DFT results

| Formula | Space group | System | Functional | Remark | Result | expt. |
|---|---|---|---|---|---|---|
| CaZrMn$_2$Co$_2$ intermetallic | Imm2, No. 44 | - | DFT (PBEsol) | - | longest distance from Zr to its first shell of neighbours 3.075 Å | - |
| Ta3AlC2 | P63/mmc | +3.6% biaxial strain in the (0001) plane | MACE-MPA-0 (machine-learned potential) | - | volume 13.7 Å³ per atom | unstrained Ta3AlC2 (P63/mmc): volume = 13.32 Å³/atom (293 K, diffraction) |
| cubic GeTiO$_3$ | - | - | mBJ | - | calculated band gap 2.70 eV | - |
| Li3PS4 | I-42m | -1% uniaxial strain along [110] | RPBE+D3 | - | energy relative to the unstrained cell 0.164 meV/atom; uniaxial stress, positive in tension -0.243 GPa | - |
| AlB$_2$N$_3$ | Cmc2$_1$, No. 36 | - | MACE-MPA-0 (machine-learned potential) | - | volume 7.4 Å³ per atom | - |
| calcium palladium arsenide CaPd$_2$As$_2$ | I4/mmm, No. 139 | - | DFT (PBE) | - | volume 19.5 Å³ per atom | - |
| MnNBr | P$\bar{6}$m2, No. 187 | 3 GPa | DFT (LDA) | not the ground state | largest spin moment on one atom 4.649 μB | - |
| hafnium zirconium nitride Hf$_4$Zr$_3$N$_7$ | R$\bar{3}$m, No. 166 | - | DFT (r2SCAN) | - | lattice constant a 3.209 Å; lattice constant c 55.33 Å; density 10.96 g/cm³; mean distance to the nearest neighbour 2.250 Å; shortest distance from Hf to its first shell of neighbours 2.218 Å; longest distance from Hf to its first shell of neighbours 2.278 Å | - |